Task: estimate the MS0 result for Hf substituting for Sr in SrRuO3 in I4/mcm (1 in 8) (remark: doubtful: it includes the strain energy of another functional's geometry).
Answer: substitutional energy -0.27 eV

Q: What does HSE06 give for a neutral hydrogen interstitial defect (H(i)) in InGa2P3 in P-4m2, #115 (supercell of 24 atoms)?
A: The calculated energy gap between occupied and unoccupied states is 0.000 eV.

Q: What does r²SCAN+SOC give for a (100)-oriented surface of PdCu3 in I4/mmm, #139 (9.2 Å thick layer)?
A: The density of states within about 0.2 eV of the Fermi energy is 0.279 states/eV per atom.

Q: What does PBEsol give for neutral phosphorus on the arsenic site (P(As)) in InB3P2As2 in Amm2, #38 (supercell of 72 atoms)?
A: The density of states within about 0.4 eV of the Fermi energy is 0.076 states/eV per atom.

Task: estimate the optB86b-vdW result for a film, in (100) orientation, of MgPt2In (film thickness ca. 8 Å, Miller indices {110} in the underlying tetragonal lattice, Sn substitution at the outermost In positions).
Answer: E_vac − EF 4.37 eV

Task: estimate the vdW-DF2 result for TaNbSn2S4Se4 in P-1, #2 (remark: doubtful: it includes the strain energy of another functional's geometry).
Answer: formation enthalpy -0.67 eV per atom

Task: estimate the PBEsol result for a bismuth-for-silicon substitution (Bi(Si)) in ThSi2-type yttrium disilicide (site fraction 1/20).
Answer: substitutional energy 1.84 eV

Q: What does LDA give for a free-standing 2D crystal of silicon monotelluride in P-3m1, #164 (1L)?
A: The density of states within about 0.2 eV of the Fermi energy is 0.165 states/eV per atom.

Task: estimate the LMBJ result for Ruddlesden-Popper Sr2TiO4 in I4/mmm.
Answer: calculated largest spacing between adjacent energy levels near the Fermi level 3.091 eV and calculated energy gap between occupied and unoccupied states 3.091 eV
When it is measured, the optical gap is 3.46 eV (from a Tauc plot for an indirect gap, at an unstated temperature, by diffuse reflectance, on a powder).

Q: What does vdW-DF-cx give for a nitrogen-for-oxygen substitution (N(O)) in CaOF in C2/m, #12 (x_N = 25%) (remark: doubtful)?
A: The calculated largest spacing between adjacent energy levels near the Fermi level is 2.013 eV.

Task: estimate the MS0 result for a strontium-for-yttrium substitution (Sr(Y)) (6-fold site) in X2-yttrium monosilicate (site fraction 1/8).
Answer: total spin moment per cell 1 μ_B and maximum local spin moment 0.471 μ_B

Task: estimate the HSE06 result for RuCo4Ag3 in P1, #1.
Answer: calculated band gap 0.00 eV

Q: What does MACE-MPA-0 (machine-learned potential) give for a gallium-for-iron substitution (Ga(Fe)) in Zr3FeN in Cmcm, #63 (site fraction 1/6)?
A: The substitutional energy is -0.66 eV.

Task: estimate the PET-MAD-S 1.6 (machine-learned potential) result for Ti2PBi in P6_3/mmc, #194.
Answer: C44 93.01 GPa, Voigt-Reuss-Hill Poisson ratio ν_VRH 0.234, polycrystalline longitudinal sound velocity 5.189 km/s, transverse wave speed cT in a polycrystalline solid 3.060 km/s and Debye temperature from elastic wave velocities 380.6 K

Task: estimate the PET-OMat-S (machine-learned potential) result for TiMo2Si6 in C222.
Answer: V/N 13.7 Å3/atom

Task: estimate the r²SCAN+rVV10 result for a neutral Mn-on-V antisite in VMnAl2 in P4/mmm (32-atom cell) (remark: doubtful).
Answer: density of states within about 0.4 eV of the Fermi energy 0.512 states/eV per atom, spin polarization near the Fermi level -22.54 %, total spin moment per cell 27.75 μ_B and maximum local spin moment 3.293 μ_B

Q: What does TM give for a (001)-oriented surface of RhPt2 in I4_1/amd, #141 (11.6 Å thick layer)?
A: The E_vac − EF is 5.45 eV.

Task: estimate the PBEsol result for Sc2PdCu2 in I4/mmm, #139.
Answer: density of states within about 0.2 eV of the Fermi energy 0.438 states/eV per atom

Q: What does PBEsol+DMFT give for Cr3HfTi2N6 in P3m1, #156?
A: The maximum long-time d-shell magnetic moment in the paramagnetic phase is 2.689 μ_B and the largest unscreened (instantaneous) d-shell local moment is 2.960 μ_B.

Task: estimate the TM result for a cadmium-for-aluminum substitution (Cd(Al)) in CoAl2 in P4/mmm, #123 (site fraction 1/16).
Answer: density of states within about 0.4 eV of the Fermi energy 0.448 states/eV per atom

Task: estimate the r2SCAN result for a neutral Zn-on-Y antisite (site 3 of 3) in Y6ZnGeN8 in P-42m (32-atom cell, from the pure elements).
Answer: E_f 5.01 eV

Task: estimate the r2SCAN result for a (100)-oriented surface of Ga5PAs2Sb2 in I-4m2, #119 (4.1 Å thick layer).
Answer: calculated Eg (direct) 1.098 eV

Q: What does HSE06 give for a neutral Ca vacancy in CaIr2SiGe in P4/nmm (30-atom cell, from the pure elements) (remark: doubtful: it includes the strain energy of another functional's geometry)?
A: The E_f is 3.46 eV.

Task: estimate the PBEsol result for Mn2PdPtTe8 in C2/m, #12.
Answer: net magnetic moment μ 0.40 μB per atom